Calculated properties

[DFT (PBEsol)] AuCuSn2 [P-3m1, No. 164], +3.6% axial strain in the [0001] direction: a-axis length = 4.180 Å, c = 5.426 Å, crystallographic density D_x = 10.07 g/cc, average nearest-neighbor distance = 2.711 Å, min. Cu–1NN distance = 2.710 Å; vs measured: unstrained AuCuSn2 (P-3m1): a = 4.26, c = 5.269 Å (single crystal, X-ray diffraction)
[DFT (PBEsol)] delafossite CuAlO2 [R-3m, No. 166], +0.8% (0001) biaxial strain: ε_s = 9.5; vs measured: unstrained CuAlO2 (R-3m): static permittivity = 9.3 (single crystal, in the basal plane, infrared reflectance and fringe fit)
[DFT (PBE)] HfZrGe2O8 [Pmmm]: atomic volume = 11.5 Å³/atom
[DFT (PBE)] BaHfFe2Si2 [P4mm, No. 99], -0.8% (100) biaxial strain: N(E) within ~0.2 eV of E_F = 0.775 states/eV per atom, energy difference ΔE with respect to the unstrained lattice = 1.077 meV per atom, average in-plane normal stress (+ tensile, − compressive) = -1.048 GPa
[PET-OMat-S (machine-learned potential)] Cd3BeZnSeTe4 [C222, No. 21] (remark: without LO-TO splitting): highest-frequency Γ mode without LO–TO splitting = 398 cm^-1
[DFT (LDA)] Hf3Cu4Ge2 [P-62m, No. 189]: N(E) within ~0.2 eV of E_F = 0.315 states/eV per atom
[DFT (PBE)] B2 MnZn [Pm-3m], +0.8% biaxial strain in the (001) plane: atomic volume = 13.8 Å³/atom; vs measured: unstrained MnZn (Pm-3m): volume = 14.47 Å³/atom (diffraction)
[PBE+D3(BJ)] HfSe2 [P63mc, No. 186], constrained to the HfS2 lattice: calculated electronic band gap = 0.00 eV; vs measured: unstrained HfSe2 (phase not stated): band gap = 1.13 eV (single crystal, 298 K, indirect, E perpendicular to c, optical transmission)
[PBE+D3(BJ)] WMoS2Se2 [P-6m2, No. 187], (0001) in-plane biaxial strain of +3.6%, no out-of-plane cell relaxation (remark: without LO-TO splitting): highest-frequency Γ mode without LO–TO splitting = 433 cm^-1
[hybrid DFT (HSE06)] cubic SrF2: calculated electronic band gap = 8.82 eV
[DFT (PBEsol)] NaTa3O8 [Pmmn], +1.2% uniaxial strain along [010]: largest Ta–ligand distance in the first coordination shell = 2.030 Å, strain averaged over the two transverse directions = -0.357 %
[DFT (PBE)] AlNbAs2Br2, sheet (remark: doubtful): electron affinity χ = 4.84 eV
[PET-MAD-S 1.6 (machine-learned potential)] Ni4Si3Ge [Pm, No. 6], +1% axial strain in the [100] direction: energy difference ΔE with respect to the unstrained lattice = 0.443 meV per atom, uniaxial normal stress (compression negative) = 1.183 GPa
[MACE-MPA-0 (machine-learned potential)] WReS4, sheet, +2% uniaxial strain along a shortest lattice vector: energy difference ΔE with respect to the unstrained lattice = 3.398 meV per atom, uniaxial membrane stress (negative in compression) = 1.789 N/m
[DFT (PBE)] Ga4PAs3 [Amm2, No. 38]: a-axis length = 4.021 Å, lattice parameter b = 8.043 Å, c = 11.37 Å, crystallographic density D_x = 4.830 g/cc, average nearest-neighbor distance = 2.439 Å, min. P–1NN distance = 2.411 Å
[PET-MAD-S 1.6 (machine-learned potential)] AlCu [R-3m]: atomic volume = 13.4 Å³/atom; vs measured: AlCu (C2/m): volume = 14.03 Å³/atom (diffraction)
[PET-OMAD-S (machine-learned potential)] In5AlN6 [Cm, No. 8], +1.5% axial strain in the [100] direction: energy difference ΔE with respect to the unstrained lattice = 1.629 meV per atom, uniaxial normal stress (compression negative) = 2.371 GPa
[DFT (PBE)] α-Zr, +3% (10-10) biaxial strain: lowest optical-branch frequency at the BZ center (negative for an imaginary mode) = 69.56 cm^-1
[DFT (PBE)] K2AuMnF6 [Fm-3m, No. 225], constrained to the K2AgMnF6 lattice: calculated electronic band gap = 0.00 eV
[rVV10] VFeP2S6 [C2, No. 5], +2% (001) biaxial strain: net magnetization = 0.10 μ_B/atom
[PBE+D3(BJ)] WMoTe4 [Cm, No. 8], at 3 gigapascals: atomic volume = 23.1 Å³/atom
[DFT (PBE)] Na2TlIn [F-43m, No. 216] (remark: without LO-TO splitting): highest-frequency Γ mode without LO–TO splitting = 149 cm^-1
[DFT (r2SCAN)] ScAlN2 [R-3m, No. 166]: atomic volume = 9.9 Å³/atom
[DFT (PBE)] 2H-SiGe: atomic volume = 21.9 Å³/atom